When AuCu3Sn4(10-10) surface in P-3m1, no. 164 (t_film = 10.8 Å) is calculated with PBEsol, the work function φ is 4.39 eV.
We ran PBEsol on the (100) surface of Ni2TlSe2 in I4/mmm (7.6 Å film) and found that its work function φ is 4.48 eV.
We ran PBE on the (110) surface of Ti2AuCu in P4mm (6.8 Å film) and found that its work function φ is 4.38 eV.
When HfTiN2(110) surface in P4/mmm, no. 123 (t_film = 8.8 Å) is calculated with LDA, the work function φ is 2.51 eV.
We ran PBEsol on the (10-10) surface of AgPd2AuSn2 in P-3m1 (12.1 Å film) (remark: doubtful: the cells may differ in a second way, such as a distortion that only some of them made, so their differences needn't come from the stated change) and found that its work function φ is 4.53 eV.
We ran PBE on the (100) surface of GaAl5 in C2/m (12.1 Å film) and found that its work function φ is 4.42 eV.
When TiCo(110) surface in Pm-3m, no. 221 (t_film = 12.5 Å) is calculated with LDA (remark: doubtful), the work function φ is 3.94 eV.
When monoclinic WP2(110) surface (t_film = 5.8 Å) is calculated with PBEsol, the work function φ is 4.94 eV.
When a 2D form of CrCo3S4Br4 is calculated with PBE, the work function φ is 5.75 eV.
When a 2D form of GeSb2Se4 in R3m, no. 160 (2 ML) is calculated with rev-vdW-DF2 (remark: doubtful), the work function φ is 5.80 eV.
Experiment gives NbSe2 (P63/mmc) a work function of 5.9 eV. When a 2D form of 4H-NbSe2 in P-6m2, no. 187 (2 ML) is calculated with rev-vdW-DF2, the work function φ is 5.78 eV.
We ran PBEsol on the (110) surface of B11 TiAg in P4/nmm (8.1 Å film) and found that its work function φ is 4.05 eV.